Re$_2$O$_4$Cl$_5$ (P1), +1.5% biaxial strain parallel to (001) by DFT (PBEsol) => net spin moment 0.09 Bohr magnetons per atom
Cu$_3$Mg$_3$P$_4$ (P$\bar{4}$3m), lattice fixed to that of Mg$_3$Cu$_3$As$_4$ by DFT (PBE) => ⟨d$_{NN}$⟩ 2.525 Å, average P-site bond length (6 nearest neighbors) 2.566 Å
ReW2S3Se3, sheet by PET-OMat-S (machine-learned potential) => formation energy -0.57 eV per atom
Si$_3$C (R3m), uniaxial strain ε = -4.5% along [1$\bar{1}$00] by MACE-MPA-0 (machine-learned potential) => strain energy per atom 6.321 meV atom⁻¹, σ (uniaxial, tension positive) -2.710 GPa
ordered InP$_{0.25}$As$_{0.75}$ (R3m), uniaxial strain ε = -2.4% along [11$\bar{2}$0] by DFT (PBEsol) => volume per atom 27.2 Å³ per atom
CSi2O6 (C222) by DFT (PBE) (remark: doubtful: it includes the strain energy of another functional's geometry) => formation energy -1.95 eV per atom
AlGaPt$_{10}$P$_2$ (Pmmm), uniaxial strain ε = -1.5% along [100] by DFT (PBEsol) => volume per atom 14.8 Å³ per atom
iron orthovanadate-II, [001], [010] shear strain component = +2.25% by DFT (PBE) (remark: not the ground state) => net spin moment 0.83 Bohr magnetons per atom
cubic antiperovskite Na$_3$OI, -2.4% biaxial strain parallel to (001) by RPBE => calculated bandgap energy 2.01 eV
Al$_2$Ga$_3$As$_4$Sb (R3m), +1.6% biaxial strain parallel to (0001) by PET-MAD-S 1.6 (machine-learned potential) => strain energy per atom 5.061 meV atom⁻¹, average of the two in-plane principal stresses (tension taken as positive) 2.068 GPa
CsCl-type rubidium chloride, +1% biaxial strain parallel to (110) by DFT (PBEsol) (remark: without LO-TO splitting) => ω$_{max}$(Γ) 104 1/cm; vs experiment: RbCl (Fm-3m): highest zone-centre phonon = 118 cm⁻¹ (film, far-infrared transmission)
VTi$_4$C$_5$ (R$\bar{3}$m) by DFT (PBEsol) => density of electronic states g(E) within roughly 0.2 eV on either side of the Fermi level 0.262 states/eV per atom
ZrSi$_3$O$_8$ (R3m) by DFT-LDA => formation energy -3.15 eV per atom
SnGe$_2$O$_6$ (C2) by SevenNet-l3i5 (machine-learned potential) (remark: without LO-TO splitting) => ω$_{max}$(Γ) 839 1/cm
TiSnS2Se2 (P2/m) by DFT (PBEsol) => density of electronic states g(E) within roughly 0.2 eV on either side of the Fermi level 0.259 states/eV per atom
TaW$_2$Si$_6$ (Fmmm) by SevenNet-0 (machine-learned potential) => Hill shear modulus 64.44 GPa, Young's modulus (Voigt–Reuss–Hill average) 175.2 GPa
SiSn (P63/mmc) by DFT (PBE) => volume per atom 27.8 Å³ per atom
wurtzite aluminium arsenide (P6$_3$mc), lattice fixed to that of GaAs by HSE06 hybrid DFT => calculated smallest direct gap 2.389 eV; vs experiment: unstrained AlAs (F-43m): smallest direct gap = 3.13 eV (Γ point)
AlB$_3$N$_4$ (Pmm2), external pressure of 1 GPa by DFT-LDA (remark: doubtful) => CBM effective mass 0.70 m_e
InGaS2 (P63mc) by PET-OMAD-S+D3(BJ) (machine-learned potential) => bulk modulus B 41 GPa
IrOsSe$_4$ (P2/m) by rVV10 => a-axis length 5.310 Å, lattice parameter b 3.693 Å, c lattice constant 6.491 Å, density ρ 9.111 g/cm^3, ⟨d$_{NN}$⟩ 2.533 Å, lattice parameter β (conventional cell) 90.11 °
NiZrGe$_2$ (Immm) by DFT (PBE) => formation energy -0.30 eV per atom
In2NP (Pmc21) by DFT (PBE) => formation energy 0.02 eV per atom
ZrAl$_2$SrO$_6$ (Imm2) by rigid-ion Morse (force field) => volume per atom 10.5 Å³ per atom
In$_2$AgGe$_2$ (I4$_1$/amd) by WC (remark: doubtful) => density of electronic states g(E) within roughly 0.2 eV on either side of the Fermi level 0.424 states/eV per atom
MoSeTe (P6$_3$mc), +1.6% biaxial strain parallel to (0001) by PBE+D3(BJ) => a-axis length 3.434 Å, c lattice constant 13.05 Å, density ρ 7.535 g/cm^3, ⟨d$_{NN}$⟩ 2.604 Å, minimum first-shell coordination distance d$_{min}$ of Mo 2.549 Å, maximum distance from Mo to its first-shell neighbors 2.714 Å
nickel (Ni), +0.8% biaxial strain parallel to (111) by EAM (force field) => volume per atom 11.0 Å³ per atom; vs experiment: unstrained Ni (Fm-3m): volume = 10.94 Å³/atom (293 K, diffraction)
Mg4TeSe3 (R3m) by DFT (PBE) (remark: without LO-TO splitting) => ω$_{max}$(Γ) 313 1/cm
diantimony tritelluride (Sb$_2$Te$_3$) (R$\bar{3}$m), external pressure of 4.5 GPa by PBE+D3(BJ) => a-axis length 4.161 Å, c lattice constant 28.98 Å, density ρ 7.183 g/cm^3, ⟨d$_{NN}$⟩ 2.982 Å, minimum first-shell coordination distance d$_{min}$ of Sb 2.958 Å, maximum distance from Sb to its first-shell neighbors 3.081 Å; vs experiment: Sb2Te3 (R-3m) at ambient pressure: a = 4.26, c = 30.44 Å; Sb2Te3 (rhombohedral, R-3m) at ambient pressure: density = 6.5 g/cm³
VTaSe$_5$ (Pm), external pressure of 6 GPa by PBE+D3(BJ) => volume per atom 20.3 Å³ per atom
ordered W$_{0.5}$Mo$_{0.5}$N (P3m1), -0.5% biaxial strain parallel to (10$\bar{1}$0) by PET-OMAD-S (machine-learned potential) => volume per atom 9.9 Å³ per atom
lithium aluminium oxide (LiAlO$_2$) (P3m1) by GW (G₀W₀@PBE) => calculated smallest direct gap 4.322 eV